AlGaCu2O4 (No. 164) by r2SCAN → bulk modulus 182 GPa
fluorite-type NiSi2, -1% strain applied along the [111] axis by PBEsol → volume 13.1 Å³/atom; vs expt.: unstrained NiSi2 (Fm-3m): volume = 13.17 Å³/atom (diffraction)
6H-ZnS (P63mc) by PBE → lattice constant a 3.848 Å, lattice constant c 18.88 Å, density 4.011 g/cm³, mean distance to the nearest neighbour 2.357 Å; vs expt.: a = 3.82, c = 18.71 Å (6H), density = 4.099 g/cm³ (6H)
TaLa2KO6 (No. 14) by PBEsol (remark: doubtful) → hole mass (harmonic mean over directions) 3.247 m_e